Simulation summary

According to r²SCAN, Gd2MgSeS3 (space group R-3m) has a theoretical bandgap of 1.88 eV.
At the r2SCAN+U+rVV10 level, MnCO3·H2O (space group P2_1/c) shows a ρ of 3.08 g cm⁻³ and an energy relative to the most stable decomposition products of 17 meV per atom.
According to r²SCAN, TlMn2Te2 (space group I4/mmm) has a ΔHf of -0.39 eV per atom.
Experimentally, CaAgVO4 (Pnma) has a volume of 13.83 Å³/atom (diffraction). At the r2SCAN+U level, CaAgVO4 (space group Fdd2) shows an atomic volume of 14.1 Å³/atom.
According to PBE, β-tin Si (space group I41/amd) has an energy relative to the most stable decomposition products of 288 meV per atom.
According to r2SCAN+rVV10, averaged at 300 K, Tl4TeO5 (space group P-1) has a direction-averaged hole mass of 1.12 m_0.
At the r2SCAN+rVV10 level, WO3 (space group R3) shows a shear modulus of 38 GPa and an elastic modulus of 91 GPa.
At the r2SCAN+rVV10 level, LaCoI (space group P-3m1) shows an atomic volume of 29.4 Å³/atom.
At the r²SCAN level, CsYCd2Te4 (space group P3m1) shows a net magnetization of 0.00 Bohr magnetons per atom.
At the r²SCAN level, LiLuPtGa (space group F-43m) shows a theoretical bandgap of 0.00 eV.
According to r²SCAN, Cs2Ba(O2)2 (space group I-42d) has an atomic volume of 22.9 Å³/atom.
According to r²SCAN, TiCuAl (space group Amm2) (spin-paired calculation) has a ΔHf of -0.29 eV per atom.
According to r2SCAN+U, HgMn2O4 (space group I4_1/a) has a maximum on-site magnetic moment of 3.39 μB, a μ_0M_s of 1.08 T and a min(E_non-FM) − EFM of 8.6 meV per magnetic atom.
At the the RPA on formation and cohesion (on PBEsol's orbitals) level, Cu2MgSnS4 (space group I-42m) shows a cohesive energy in the random-phase approximation of 3.45 eV per atom.
At the r2SCAN+rVV10 level, Cs2Ni3Se4 (space group Fmmm) shows a ρ of 5.37 g cm⁻³, an energy relative to the most stable decomposition products of -68 meV per atom and a cohesion energy of 3.79 eV per atom.
According to r2SCAN+U+rVV10, LiAgMnBr4 (space group P2/m) has a theoretical bandgap of 3.25 eV.
At the r2SCAN+rVV10 level, lithium gallium selenide (space group P4_12_12) shows a ΔHf of -0.99 eV per atom.
At the r2SCAN+rVV10 level, KSb2Cl7 (space group Ima2) shows a net magnetization of 0.00 Bohr magnetons per atom.
According to r2SCAN+U, BeAlMoO4 (space group Pnma) has a ρ of 4.87 g cm⁻³ and an energy relative to the most stable decomposition products of -15 meV per atom.
According to HSEsol, TlBaAsO4 (space group Pnma) has a net magnetization of 0.00 Bohr magnetons per atom.
According to PBE, K2Au (space group I4/mcm) has a ΔHf of -0.21 eV per atom.
At the r2SCAN+U level, HgNiF5 (space group C2/c) shows a ρ of 6.35 g cm⁻³ and an energy relative to the most stable decomposition products of 16 meV per atom.
In experiments on La2O3 (Ia-3), the volume is 18.62 Å³/atom (diffraction). At the PBE level, hexagonal lanthanum oxide shows an atomic volume of 16.6 Å³/atom.
According to PBE, petedunnite (CaZnSi2O6) has a ρ of 3.70 g cm⁻³, an energy relative to the most stable decomposition products of 38 meV per atom and a cohesion energy of 5.69 eV per atom.